{"compound": "Pb₅Ge₃Si₂", "space_group": "R3m, #160", "method": "AM05", "remark": "doubtful: it includes the strain energy of another functional's geometry", "formation energy [eV/atom]": 0.29}
{"compound": "PtPb₃SeTe₃", "space_group": "R3m, #160", "method": "TASK", "density of states within about 0.2 eV of the Fermi level [states/eV per atom]": 0.388}
{"compound": "RhSc₃S₆", "space_group": "R3̄, #148", "method": "DFT-r2SCAN", "mean electron effective mass [m_e]": 0.94}
{"compound": "η-Mn3N2", "space_group": "I4/mmm", "method": "DFT-r2SCAN", "net magnetic moment [μB/atom]": 0.00}
{"compound": "kawazulite (Bi₂Te₂Se)", "system": "uniaxially strained by +3% along [11̄00]", "method": "r2SCAN+D3(BJ)", "calculated smallest direct gap [eV]": 0.371, "experimental value": "unstrained Bi2Te2Se (kawazulite, rhombohedral tetradymite-type, R-3m): band gap 0.3 eV (single crystal, 295 K, infrared reflectance with Kramers-Kronig analysis)"}
{"compound": "In4AlPAs4", "space_group": "Imm2", "method": "DFT-PBEsol", "lowest optical phonon at the zone centre (negative if imaginary) [cm⁻¹]": 43.16}
{"compound": "MgY₂In", "space_group": "Fm3̄m, #225", "method": "PET-OMAD-S (machine-learned potential)", "formation energy [eV/atom]": -0.37}
{"compound": "Ca₂Mg₂SnGe", "space_group": "Imma, #74", "method": "DFT-r2SCAN", "mean distance from Ge to its 9 nearest neighbours [Å]": 3.072}
{"compound": "Zr₃Sb", "space_group": "Pmmn, #59", "method": "DFT-HSE06", "density of states within about 0.2 eV of the Fermi level [states/eV per atom]": 0.730}
{"compound": "TaTiW2", "space_group": "Fm-3m", "method": "DFT-HSE06", "remark": "doubtful: it includes the strain energy of another functional's geometry", "formation energy [eV/atom]": 0.04}
{"compound": "Ga₃AlSeTeS₄", "space_group": "Cm, #8", "method": "DFT-PBEsol", "volume [Å³/atom]": 23.3}
{"compound": "Ba₂OsBiO₆", "space_group": "R3̄, #148", "system": "uniaxially strained by -0.75% along [11̄00]", "method": "DFT-HSE06", "remark": "not the ground state; doubtful: the cells may differ in a second way, such as a distortion that only some of them made, so their differences needn't come from the stated change", "volume [Å³/atom]": 15.3}